DFT results

With r2SCAN+U, we obtain for AlTi3O8 (#59) (remark: the magnetic order is undecided) a max. atomic moment of 0.59 μB, a magnetisation μ0M of 0.09 T and a ferromagnetic stabilization energy relative to the lowest competing magnetic order of 0.0 meV per magnetic atom.
With r²SCAN, we obtain for BaLa2Sb2 (#127) a max. atomic moment of 0.16 μB, a magnetisation μ0M of 0.00 T, an absolute spin polarisation at the Fermi level of 0.00 % and a ferromagnetic stabilization energy relative to the lowest competing magnetic order of -20 meV per magnetic atom.
Calculations on CoSn3Br3 (#11) with r2SCAN+rVV10 (remark: the magnetic order is undecided) yield a max. atomic moment of 0.81 μB, a magnetisation μ0M of 0.03 T, an absolute spin polarisation at the Fermi level of 16 % and a ferromagnetic stabilization energy relative to the lowest competing magnetic order of 1 meV per magnetic atom.
Calculations on Sc3SeS (#129) with r2SCAN+D4 (remark: the magnetic order is undecided) yield a max. atomic moment of 0.20 μB, a magnetisation μ0M of 0.00 T, an absolute spin polarisation at the Fermi level of 0.00 % and a ferromagnetic stabilization energy relative to the lowest competing magnetic order of -4 meV per magnetic atom.
With r²SCAN, we obtain for Cu2VBr5 (Cm) a max. atomic moment of 2.20 μB, a magnetisation μ0M of 0.12 T, an absolute spin polarisation at the Fermi level of 97 % and a ferromagnetic stabilization energy relative to the lowest competing magnetic order of 10 meV per magnetic atom.
With r2SCAN+rVV10, we obtain for Ba39TcBi16O16 (#42) a max. atomic moment of 2.48 μB, a magnetisation μ0M of 0.00 T and a ferromagnetic stabilization energy relative to the lowest competing magnetic order of -8 meV per magnetic atom.
Calculations on Ag3SiO4 (#15) with r²SCAN (remark: the magnetic order is undecided) yield a max. atomic moment of 0.12 μB, a magnetisation μ0M of 0.07 T, an absolute spin polarisation at the Fermi level of 18 % and a ferromagnetic stabilization energy relative to the lowest competing magnetic order of 2 meV per magnetic atom.
With r²SCAN, we obtain for Ni2RuMoRe2O11F (#38) a max. atomic moment of 1.59 μB, a magnetisation μ0M of 0.18 T, an absolute spin polarisation at the Fermi level of 100 % and a ferromagnetic stabilization energy relative to the lowest competing magnetic order of 16 meV per magnetic atom.
With r²SCAN, we obtain for Ti4CoBe3 (#166) a max. atomic moment of 1.52 μB, a magnetisation μ0M of 0.00 T, an absolute spin polarisation at the Fermi level of 0.00 % and a ferromagnetic stabilization energy relative to the lowest competing magnetic order of -7 meV per magnetic atom.
With r²SCAN, we obtain for PbGd2ZrO7 (#74) a max. atomic moment of 6.88 μB, a magnetisation μ0M of 0.00 T and a ferromagnetic stabilization energy relative to the lowest competing magnetic order of -2 meV per magnetic atom.
Calculations on orthorhombic SrCuO2 with r²SCAN yield a max. atomic moment of 0.50 μB, a magnetisation μ0M of 0.00 T and a ferromagnetic stabilization energy relative to the lowest competing magnetic order of -87 meV per magnetic atom.
With r2SCAN+rVV10, we obtain for InMoAs22Te12Se24 (P1) a max. atomic moment of 1.97 μB, a magnetisation μ0M of 0.00 T and a ferromagnetic stabilization energy relative to the lowest competing magnetic order of -19 meV per magnetic atom.
Calculations on RbCa5Ta2Nb4O19 (#26) with r²SCAN yield a max. atomic moment of 0.29 μB, a magnetisation μ0M of 0.00 T, an absolute spin polarisation at the Fermi level of 0.00 % and a ferromagnetic stabilization energy relative to the lowest competing magnetic order of -9 meV per magnetic atom.
Calculations on MgMn2Rh4Hg2H (#139) with r²SCAN (remark: the magnetic order is undecided) yield a max. atomic moment of 3.79 μB, a magnetisation μ0M of 0.00 T, an absolute spin polarisation at the Fermi level of 0.00 % and a ferromagnetic stabilization energy relative to the lowest competing magnetic order of -3.8 meV per magnetic atom.
Calculations on Bi24Cu7MnO48 (#5) with r2SCAN+U (remark: the magnetic order is undecided) yield a max. atomic moment of 3.20 μB, a magnetisation μ0M of 0.04 T and a ferromagnetic stabilization energy relative to the lowest competing magnetic order of 0.0 meV per magnetic atom.
When ThCr2Si2 (I4/mmm) is measured, the ordered moment is 1.2 μB (for Cr, give or take 0.15, at 1.5 K, by neutron diffraction, on a powder). With r²SCAN, we obtain for ThCr2Si2 (#139) a max. atomic moment of 3.01 μB, a magnetisation μ0M of 0.00 T, an absolute spin polarisation at the Fermi level of 0.00 % and a ferromagnetic stabilization energy relative to the lowest competing magnetic order of -333 meV per magnetic atom.